Calculated properties

crystal; space group; theory; a-axis lattice constant [Å]; lattice parameter b [Å]; lattice constant c [Å]; measured
alpha-CdSO4; Pmn21; rev-vdW-DF2; 6.579; 4.728; 4.762; a = 6.558, b = 4.698, c = 4.719 Å (diffraction, on the paper's own axes)